Calculated properties

C14 HfFe$_2$ | PBE | average volume per atom: 14 Å³/atom
Y2ScAlN4 (R-3m) | TPSS (remark: doubtful: the gap is so narrow that the bands may be inverted) | conduction-band effective mass: 0.24 m_e
fluorite-type lanthanum dihydride (Fm$\bar{3}$m) | AM05 | average volume per atom: 15 Å³/atom; vs observed: volume 15.17 Å³/atom (diffraction)
MnP-type palladium monogermanide (Pnma), under uniaxial strain of +1% in the [100] direction | PBE | longest Ge bond length in the first coordination shell: 2.990 Å | average strain perpendicular to the loading direction: -0.434 %